BaPbSn2O6 (P4/mmm) / GW (G₀W₀@PBE) / calculated direct band gap 3.312 eV
face-centered cubic Nb / DFT (PBEsol) / average DOS within approximately ±0.2 eV of the Fermi level 1.486 states/eV per atom / average band velocity magnitude at EF 5.170 10⁵ m/s
ZrMoN2 (#187) / DFT (PBE) / heat of formation -0.9 eV per atom
HfTa3O8 (#148), under 1.5 GPa pressure / DFT (PBE) / volume 11 Å³ per atom
MgSnPbBr6 (#149), under 6 GPa pressure / DFT (PBEsol) / lowest ω_opt(Γ) (< 0 if imaginary) -26.00 cm-1 / mean clamped-ion dielectric constant 5.943 / mean long-wavelength refractive index 2.438
CdZn2In2O6 (#160) / DFT (PBEsol) / average electron effective mass 0.11 m0
SnSiO4 (#4), ε_biax = +3% in the (001) plane, all other strains zero / MACE-MPA-0+D3(BJ) (machine-learned potential) / energy difference ΔE with respect to the unstrained lattice 4.914 meV per atom / average of the two in-plane principal stresses (tension taken as positive) 1.438 GPa
LiScSe2 (#33), constrained to the LiInSe2 lattice / DFT-LDA / average electron effective mass 2.55 m0
LaScO3 (#140) / WC (remark: doubtful: it includes the strain energy of another functional's geometry) / heat of formation -3.7 eV per atom
Na4Br3Cl (#221) / r2SCAN meta-GGA / volume 25 Å³ per atom
HfZr (#166) / DFT (PBE) / average DOS within approximately ±0.2 eV of the Fermi level 1.437 states/eV per atom / average band velocity magnitude at EF 4.710 10⁵ m/s
Ge3Si (#187), uniaxial strain ε = +1% along [0001] / GW (G₀W₀@PBE) (remark: doubtful: the step to a band edge, which was taken from another method's bands, may not hold here) / calculated electronic band gap 0.5 eV
MgCo6Ge6 (P6/mmm) / PET-OMAD-S (machine-learned potential) / volume 13 Å³ per atom; vs measured: volume 13.27 Å³/atom (diffraction)
ZrTiO4 (#141), ε_biax = +1.5% in the (100) plane, all other strains zero / rigid-ion Morse (force field) / energy difference ΔE with respect to the unstrained lattice 6.729 meV per atom / average of the two in-plane principal stresses (tension taken as positive) 5.199 GPa
InGa3Se3S (#156) / r2SCAN+rVV10 / average electron effective mass 0.17 m0
Mg3La (#225) / DFT (PBE) (remark: without LO-TO splitting) / highest Γ-point phonon frequency 223 cm-1
SnGe3 (#186), uniaxial strain ε = +1.5% along [0001] / DFT (PBE) / calculated electronic band gap 0.0 eV
CaCdGe (#189) / revPBE / average DOS within approximately ±0.2 eV of the Fermi level 0.082 states/eV per atom
WMoSe4, sheet / DFT (PBEsol) / E_vac − E_CBM 3.7 eV
In2Ga2N3As (#6), uniaxial strain ε = -0.75% along [100] / GFN1-xTB (tight binding) / volume 17 Å³ per atom
L10 PtPd, (001) in-plane biaxial strain of -0.5% / vdW-DF-C09 / volume 15 Å³ per atom
Zn8S7Se (#156) / DFT (PBEsol) / heat of formation -0.8 eV per atom
La2CoSnO6 (Fm-3m), at 2.5 GPa / DFT (PBE) / volume 13 Å³ per atom
Si3Ge2Sn (#44), (001) in-plane biaxial strain of +1.2% / GFN1-xTB (tight binding) / energy difference ΔE with respect to the unstrained lattice 2.166 meV per atom / average of the two in-plane principal stresses (tension taken as positive) 1.165 GPa
HfZrSnTe6 (#156) / DFT-LDA / volume 29 Å³ per atom
Cd3ZnBr8, 2D sheet, constrained to the Cd3ZnCl8 lattice / DFT-LDA (remark: doubtful) / average electron effective mass 0.32 m0
MoS2, 2D sheet, +1.5% in-plane uniaxial strain perpendicular to the shortest lattice vector / SevenNet-l3i5 (machine-learned potential) (remark: without LO-TO splitting) / highest Γ-point phonon frequency 466 cm-1
Sb2SeTe2, 2D sheet, biaxially strained in plane by +1.5% / DFT (PBEsol) / lowest ω_opt(Γ) (< 0 if imaginary) 49.58 cm-1
Li2FeTe2 (P-4m2), spins alternating (100) planes / r2SCAN meta-GGA (remark: doubtful: it includes the strain energy of another functional's geometry) / total energy with respect to the ferromagnetically initialised solution -65.62 meV per Fe atom
LaCeBr6 (#174), uniaxial strain ε = -1% along [11-20] / PBE+D3(BJ)+U / largest atomic spin magnetic moment 0.991 μB
Co2Fe (#139) / DFT-LDA (remark: doubtful: it includes the strain energy of another functional's geometry) / heat of formation 0.1 eV per atom
epsilon-ZrH2 / DFT (PBE) / length of lattice vector a 3.537 Å / c 4.408 Å / density ρ 5.616 g cm⁻³ / mean nearest-neighbor separation 2.084 Å; vs measured: a = 3.506, c = 4.455 Å (diffraction), density 5.616 g/cm³ (tetragonal)